With mBJ, we obtain for C2Cl4N3P [Cmcm] (-0.5% isotropic strain within the (001) plane) a calculated band gap of 4.63 eV.
Calculations on Ge4SSe3 [Pm] (+2% uniaxial strain along [010], other dimensions held) with PBE0 yield a calculated band gap of 2.43 eV. Experimentally, GeS0.25Se0.75 (alloy, Pnma) has a band gap of 1.27 eV (nanostructure, diffuse reflectance).
Calculations on iron silicide (Fe3Si) [Fm-3m] ([001] axis strained uniaxially by +2.4%) with HSE06 yield a calculated band gap of 0.00 eV. Experiment gives unstrained Fe3Si (Fm-3m) a band gap of 0 eV (metallic, no gap).
With HSE06, we obtain for HgSeSnTe [P6_3mc] a calculated band gap of 0.57 eV.
Calculations on the Co-Cu-Ni compound CoCu2Ni2 [I4mm] with HSE12 yield a calculated band gap of 0.00 eV.
With PBEsol, we obtain for the Fe-Co-Ni compound Fe2Co5Ni5 [C2/m] (under biaxial strain of +1% in the (010) plane, other dimensions fixed) a calculated band gap of 0.00 eV.
Calculations on the Co-Cu-Al compound CoCuAl2 [Cmme] with HSE06 yield a calculated band gap of 0.00 eV.
With HSE06+D3, we obtain for Ga3In5SSe7 [P3m1] (+0.8% isotropic strain within the (0001) plane) a calculated band gap of 1.18 eV.